Computed values

Nb4Mo (I4/m) | HSE06 hybrid DFT | mean density of states in a window of roughly ±0.2 eV centred on EF: 1.013 states/eV per atom
Ga3B2As4Sb (Cm) | HSE06 hybrid DFT | V/N: 19.8 Å3/atom
AlB2-type YB2 (P6/mmm) | HSE06 hybrid DFT | V/N: 12.0 Å3/atom [measured: volume 12.12 Å³/atom (diffraction)]
AlSiS (R-3m), at 4 GPa | r2SCAN+rVV10 | theoretical minimum direct band gap: 2.123 eV
GaAl2P2N (Imm2) | r2SCAN meta-GGA | electron band mass: 0.26 m_0
CaAuZn2 (R3m) | HSE06 hybrid DFT | wavenumber of the lowest-lying optical phonon at the Brillouin zone centre (negative if imaginary): 49.44 cm^-1
Zr8Pt2AgAu (I4/mmm), -2.4% biaxial strain in the (100) plane | r2SCAN meta-GGA (remark: without LO-TO splitting) | highest phonon wavenumber at q = 0 (without LO–TO splitting): 240 cm^-1
PdGeS4 (P2/m) | vdW-DF-C09 (remark: without LO-TO splitting) | highest phonon wavenumber at q = 0 (without LO–TO splitting): 351 cm^-1
H5NBr2 (Imm2), on the lattice of H5NCl2 | r2SCAN+D3(BJ) | wavenumber of the lowest-lying optical phonon at the Brillouin zone centre (negative if imaginary): 70.71 cm^-1
Nb3Ru (Fm-3m) | PET-OMAD-S (machine-learned potential) | energy relative to the P4/mmm phase: -12.60 meV atom⁻¹
Lu4PAsBiSb (P2/m), on the lattice of Sc4PAsBiSb | r2SCAN meta-GGA (remark: without LO-TO splitting) | highest phonon wavenumber at q = 0 (without LO–TO splitting): 307 cm^-1
Li2SnGeS4 (Cm) | r2SCAN meta-GGA | V/N: 21.7 Å3/atom
ordered Ge0.375Si0.625 (P-4m2) | Tersoff (force field) | V/N: 21.0 Å3/atom
CuIn4AlSe8 (P-42m) | r2SCAN meta-GGA | V/N: 27.5 Å3/atom
Ca5SeS3Te (Cm), on the lattice of Sr5SeS3Te | r2SCAN meta-GGA | static dielectric constant: 36.0
AlB2-type CrB2 (P6/mmm) | HSE06 hybrid DFT | theoretical VBM–CBM gap: 0.00 eV [measured: band gap 0 eV (a metal, no gap)]
ZrS2 (Fd-3m) | PET-OMAD-S (machine-learned potential) | polycrystalline longitudinal sound velocity: 4.583 km s⁻¹ | shear sound speed (polycrystalline): 2.701 km s⁻¹ | Debye characteristic temperature from elastic data: 315.3 K
magnesium carbonate (P321), -2% uniaxial strain along [0001] | MS0 | strain energy: 2.102 meV atom⁻¹ | tension-positive uniaxial stress: -3.213 GPa
Rb2InGaS4 (P2/m) | SevenNet-l3i5 (machine-learned potential) (remark: without LO-TO splitting) | highest phonon wavenumber at q = 0 (without LO–TO splitting): 288 cm^-1
MoPt2Au2 (P-3m1) | optB86b-vdW | mean density of states in a window of roughly ±0.2 eV centred on EF: 0.875 states/eV per atom
MoMnIrSi (Imm2) | r2SCAN meta-GGA (remark: doubtful) | a-axis length: 4.233 Å | length of lattice vector b: 4.233 Å | lattice parameter c: 5.987 Å | crystal density: 11.49 g/cc | mean NN distance: 2.592 Å | average nearest-neighbor distance around Si (CN = 8): 2.592 Å
AgInSeTe (I212121) | r2SCAN meta-GGA | ΔEf: -0.44 eV/atom
SnSSe (Pmn21) | r2SCAN+D3(BJ) | V/N: 24.7 Å3/atom
NiCuIn4 (P4/mmm), on the lattice of NiAuIn4 | HSE06 hybrid DFT | wavenumber of the lowest-lying optical phonon at the Brillouin zone centre (negative if imaginary): 62.76 cm^-1